formula & symmetry & theory & result & observed \\
\hline
Li$_4$Ni$_3$Fe$_4$O$_{11}$ & I4mm, no. 107 & r2SCAN+U & calculated density 5.16 g/cm^3; formation energy ΔE$_{cp}$ relative to the most competing phases 82 meV per atom; electronic density of states at the Fermi level N(E$_F$) 0.10 per eV per atom & - \\
chalcopyrite AgInSe2 & I-42d & GGA-PBE & calculated density 5.46 g/cm^3; cohesive energy 2.94 eV/atom; electronic density of states at the Fermi level N(E$_F$) 0.00 per eV per atom & density 5.81 g/cm³ (chalcopyrite, X-ray), cohesive energy 3.122 eV per atom (heat of atomization) \\
Na2WO4 & Fd-3m & r²SCAN & formation energy from the elements -2.34 eV/atom & formation enthalpy -1545 kJ/mol (reaction calorimetry) \\
Rb$_2$Lu$_3$AuO$_6$ & R$\bar{3}$m, no. 166 & HSE & computed electronic band gap 3.60 eV & - \\